First-principles data

At the r2SCAN+rVV10 level, Sn3Se2Br2 (space group P21/m, No. 11) shows a calculated VBM–CBM gap of 1.52 eV.
According to DFT-HSE06, HfO2 (space group Pnma, No. 62) has a calculated VBM–CBM gap of 5.48 eV. Experiment gives HfO2 (phase not stated) a band gap of 5.8 eV (approximate).
At the r2SCAN+rVV10 level, Zn(NH2)F (space group P212121, No. 19) shows a calculated VBM–CBM gap of 4.02 eV.
According to r2SCAN+rVV10, Y4C4I3 (space group C2/m, No. 12) has a calculated VBM–CBM gap of 0.00 eV.
At the DFT-HSE06 level, BeSnF4 (space group Pbcn, No. 60) shows a calculated VBM–CBM gap of 4.91 eV.
At the DD-r2SCANH with spin-orbit coupling level, hexagonal delafossite CuScO2 shows a calculated VBM–CBM gap of 4.01 eV. As measured, CuScO2 (phase not stated) has a band gap of 3.5 eV.
At the DFT-HSE06 level, K2TiWO6 (space group R3m) shows a calculated VBM–CBM gap of 3.47 eV.
At the DFT-r2SCAN level, monoclinic AlNbO4 shows a calculated VBM–CBM gap of 3.55 eV.
At the DFT-PBE level, Li3TlSe (space group I4/mmm, No. 139) shows a calculated VBM–CBM gap of 0.00 eV.
According to r2SCAN+rVV10, stibnite (Sb2S3) has a calculated VBM–CBM gap of 1.31 eV. In experiments on it, the band gap is 1.7 eV (orthorhombic, 300 K).
At the DFT-HSE06 level, Zr3TiO8 (space group P1, No. 1) shows a calculated VBM–CBM gap of 4.95 eV.
According to DFT-HSE06, HfOS (space group P213, No. 198) has a calculated VBM–CBM gap of 3.99 eV.
At the DFT-HSE06 level, γ-CuI shows a calculated VBM–CBM gap of 2.67 eV. When CuI (F-43m) is measured, the band gap is 3.12 eV (γ, zincblende, direct).
At the DFT-HSE06 level, Hg3Se2Cl2 (space group I213, No. 199) shows a calculated VBM–CBM gap of 2.91 eV. When it is measured, the band gap is 3.2 eV (diffuse reflectance).
According to DD-r2SCANH, CaBe2P2 (space group P-3m1, No. 164) has a calculated VBM–CBM gap of 1.55 eV.
At the DFT-HSE06 level, 2H-WSe2 shows a calculated VBM–CBM gap of 1.50 eV. As measured, WSe2 (P63/mmc) has a band gap of 1.2 eV (2H).